First-principles data

Crystal & Symmetry & experiment & Theory & Mean atomic volume [Å3/atom] \\
\hline
LiTaO$_3$ & Pnma & LiTaO3 (R3c): volume 10.56 Å³/atom (diffraction) & r2SCANh & 10 \\
MnPd$_2$ & Pnma & - & r2SCAN meta-GGA & 15 \\
TeSe & P4/nmm & - & r2SCAN+rVV10 & 30 \\
ScBe$_2$B & Cmcm & - & r2SCAN meta-GGA & 11 \\
In$_3$Sn$_2$Mo$_2$S$_4$ & R$\bar{3}$m & - & r2SCAN+rVV10 & 22 \\
Nd$_2$SbO & P4/nmm & - & r2SCAN meta-GGA & 24 \\
alpha-Mg$_2$C$_3$ & - & - & r2SCAN+rVV10 & 12 \\
Mo$_2$Si$_3$As$_3$SeS$_3$ & P$\bar{6}$ & - & r2SCAN+D4 & 22 \\
BaN$_2$ & Pbcn & BaN2 (C2/c): volume 18.37 Å³/atom (295 K, diffraction) & r2SCAN meta-GGA & 20 \\
LiSr$_2$AlSn$_2$ & Ibam & - & DFT (PBEsol) & 27 \\
CuCrS2 & P63mc & CuCrS2 (R3m): volume 16.35 Å³/atom (300 K, diffraction) & r2SCAN+rVV10 & 16 \\
Na2NiO2 & I4/mmm & Na2NiO2 (Cmc21): volume 11.84 Å³/atom (diffraction) & r2SCAN+U & 14 \\